Computed values

## Bi2STe2 (R3m), at 3 GPa
PBE+D3(BJ) results
calculated band gap: 0.49 eV
observed: Bi2STe2 (R-3m) at ambient pressure: band gap = 0.22 eV (polycrystal, from the Seebeck coefficient against temperature)

## Al<sub>2</sub>Ti<sub>5</sub>C<sub>3</sub> MAX phase, -0.5% equibiaxial strain in (10-10)
DFT (PBEsol) results
density of states N(E) averaged over approximately E<sub>F</sub> ± 0.2 eV: 0.331 states/eV per atom
E(ε) − E(0): 0.734 meV/atom
average in-plane stress (tensile positive): -1.837 GPa

## Al<sub>3</sub>V<sub>2</sub>C<sub>4</sub> (P6<sub>3</sub>/mmc)
DFT (PBE) results
maximum spin magnetic moment on a single atom: 0.000 μB

## CsCl-type TlCa
DFT (PBEsol) results
density of states N(E) averaged over approximately E<sub>F</sub> ± 0.2 eV: 0.485 states/eV per atom
⟨v<sub>F</sub>⟩: 9.107 10⁵ m/s